Computed values

According to r²SCAN, YTe2 (P4/nmm) has a lattice parameter a of 4.450 Å and a unit-cell edge length c of 8.889 Å. Experiment gives it a = 4.291, c = 8.912 Å (Cu2Sb type).
At the r²SCAN level, Zn at the Al position (site 4 of 4) in Al9Cu2Ir (P4/mmm) (1 in 36) shows a lattice parameter a of 3.870 Å, a unit-cell edge length c of 11.62 Å, an average distance from the impurity site to the 12 nearest atoms of 2.739 Å and a lattice volume change on a per-atom basis of -0.251 %.
According to r²SCAN, GaNi2Ti2 (P4/mbm) has a lattice parameter a of 6.705 Å and a unit-cell edge length c of 3.036 Å.
According to r²SCAN, Ru at the vanadium position in mcbirneyite (copper(II) orthovanadate) (1 in 4) (remark: doubtful) has a lattice parameter a of 5.173 Å, a unit cell dimension b of 5.360 Å, a unit-cell edge length c of 6.581 Å, an average distance from the impurity site to the 4 nearest atoms of 1.795 Å and a lattice volume change on a per-atom basis of 1.403 %.
According to PBEsol, O4Te3U4 (I4/mmm) has a lattice parameter a of 3.927 Å and a unit-cell edge length c of 26.94 Å. Measurements on it find a = 4.01, c = 27.54 Å (single crystal, single-crystal X-ray diffraction).
At the r²SCAN level, layered hexagonal MgMoN2 shows a lattice parameter a of 2.909 Å and a unit-cell edge length c of 10.53 Å. In experiments on it, a = 2.911, c = 10.55 Å (powder XRD).
According to r²SCAN, Ni4P4Ti5 (P-1) has a lattice parameter a of 3.486 Å, a unit cell dimension b of 7.104 Å and a unit-cell edge length c of 7.104 Å.
At the r²SCAN level, Hg at the In position (site 2 of 4) in AsIn7Sb6 (I-4m2) (1 in 14) shows a lattice parameter a of 4.573 Å, a unit-cell edge length c of 45.64 Å, an average distance from the impurity site to the 4 nearest atoms of 2.800 Å and a lattice volume change on a per-atom basis of -0.404 %.